Within DFT-LDA, TiMo (space group #12) (remark: doubtful: it includes the strain energy of another functional's geometry) is found to have an E_form of -0.1 eV per atom.
Sc2Ir3In2 (space group #160) was studied in GGA-PBEsol, where its E_form equals -0.6 eV per atom.
AlGa3PAs2Sb (space group #1) was studied in LAK, where its calculated band-gap energy equals 1.4 eV.
Within optPBE-vdW, Nb2Ag (space group P4/nmm) is found to have a calculated band-gap energy of 0.0 eV.
NaLiRaSnS4 (space group #82) was studied in GGA-PBEsol, where its strong-absorption edge at α = 10 × 10⁴ cm⁻¹ equals 3.052 eV, its R(589 nm) equals 19.57 %, its refractive index at a wavelength of 589 nm equals 2.587, its absorption index k at 589 nm equals 0.000, its refractive index at a wavelength of 193 nm equals 2.090 and its absorption index k at 193 nm equals 1.794.
KS (space group P-62m) was studied in r²SCAN, where its unit-cell edge length a equals 8.510 Å, its unit cell dimension c equals 5.839 Å, its ρ equals 1.936 g/cm3, its average distance from each atom to its closest neighbor equals 2.655 Å and its minimum nearest-neighbour distance for K equals 3.141 Å. In experiments on it, a = 8.49, c = 5.84 Å (X-ray rotation and powder photographs) and the density is 1.97 g/cm³.
Ti5Ta4Co (space group #123) was studied in PET-OMat-S (machine-learned potential), where its single-crystal elastic constant C11 equals 160.9 GPa, its single-crystal elastic constant C12 equals 167.1 GPa, its single-crystal elastic constant C13 equals 119.5 GPa, its single-crystal elastic constant C33 equals 137.1 GPa and its single-crystal elastic constant C44 equals 48.70 GPa.
RuPtCoAl3 (space group P4mm) (-3% biaxial strain in the (001) plane) was studied in GGA-PBEsol, where its cell volume per atom equals 12 Å³ per atom.
Within M08-HX, Mg3Cd3S4Se2 (space group #156) ((0001) plane strained biaxially by -1.5%) is found to have a calculated band-gap energy of 4.5 eV.
Na2MnSnO4 (space group P2/m) (spins ferromagnetic) was studied in r²SCAN, where its maximum local spin moment equals 4.515 Bohr magnetons.
TiMo2S2Se4 (space group #156) was studied in rev-vdW-DF2, where its average DOS within approximately ±0.2 eV of the Fermi level equals 0.283 states/eV per atom.
Ag2YAsO4 (space group #10) was studied in r²SCAN, where its E_form equals -1.4 eV per atom.
Within LDA+U, Ni2ZrSnO6 (space group #146) (treated as non-magnetic) (remark: doubtful: it includes the strain energy of another functional's geometry) is found to have a relative energy E_rel (FM-initialized state taken as zero) of 2076 meV per Ni atom.
Within HISS, HgAt2 (space group I-42d) is found to have a calculated band-gap energy of 1.9 eV.
Within SevenNet-l3i5 (machine-learned potential), Y2CoCrO6 (space group #148) (remark: without LO-TO splitting) is found to have a highest phonon wavenumber at q = 0 (without LO–TO splitting) of 559 1/cm.
BaAl2Ga2O7 (space group #176) (P = 4.5 GPa) was studied in HSE, where its unit-cell edge length a equals 4.969 Å, its unit cell dimension c equals 13.34 Å, its ρ equals 5.156 g/cm3 and its average distance from each atom to its closest neighbor equals 1.872 Å.